{"formula": "PbBiTe2I", "sg": "P21/m", "xc": "HSE06+D3", "calculated minimum direct band gap [eV]": 0.52, "mass density [g cm⁻³]": 7.58, "decomposition energy (negative if stable) [meV/atom]": 52}
{"formula": "NaGdTi₂O₆", "sg": "Cmc2₁", "xc": "a learned potential, harmonic, on a structure that the potential relaxed and DFT didn't", "minimum optical mode frequency at Γ from a machine-learning force field (MLFF, imaginary modes negative) [cm^-1]": 65, "ML-potential frequency of the top Gamma-point phonon excluding the LO shift [cm^-1]": 856, "lowest phonon frequency at cell-doubling wavevectors from a machine-learning potential (negative if imaginary) [cm^-1]": -73, "most negative phonon frequency (MLIP, 0 if no imaginary modes) [cm^-1]": -73, "MLIP maximum phonon frequency [cm^-1]": 898}
{"formula": "K₂AuAl₃Te₆", "sg": "Ibam", "xc": "HSE", "calculated minimum direct band gap [eV]": 1.57}
{"formula": "MgTiB₄", "sg": "P6/mmm", "case": "spin-orbit: if heavy", "xc": "phonons alone in r2SCAN, at 300 K", "phonon-limited electrical resistivity at room temperature [μΩ·cm]": 9.94, "conduction-electron mean free path at room temperature calculated with r2SCAN plus any correction for spin-orbit interaction [nm]": 23.5}
{"formula": "TiGeO₃", "sg": "R3m", "xc": "r2SCAN+rVV10", "net magnetization [μB/atom]": 0.00}
{"formula": "Li₂PdAg", "sg": "Fm3̄m", "case": "(111) surface plane", "xc": "r²SCAN", "work function φ [eV]": 3.53}
{"formula": "LuScAl₂O₆", "sg": "Pmn2₁", "xc": "r²SCAN", "calculated minimum direct band gap [eV]": 5.53}
{"formula": "anatase-type tin dioxide", "case": "temperature: 300", "xc": "Boltzmann equation in PET-MAD, on a structure that the potential relaxed and DFT didn't", "off-diagonal share of the lattice thermal conductivity at room temperature in an MLIP-based BTE calculation [%]": 1.29, "MLIP-BTE ratio of four-phonon to total scattering for heat-conducting modes at room temperature [%]": 6.5, "κ-weighted median phonon MFP (MLIP, BTE, 300 K) [nm]": 51.1, "κ_lat (a axis, 300 K, MLIP-BTE) [W/m-K]": 24.93, "b-axis lattice thermal conductivity at room temperature (machine-learned interatomic potential, phonon BTE) [W/m-K]": 24.93, "c-axis κ_lat at room temperature from Boltzmann transport with a machine-learned force field [W/m-K]": 19.42, "experiment": "SnO2 (P42/mnm): thermal conductivity 98 W/(m K) (along c, 300 K); SnO2 (rutile, P42/mnm): thermal conductivity 55 W/(m K) (in the basal plane)"}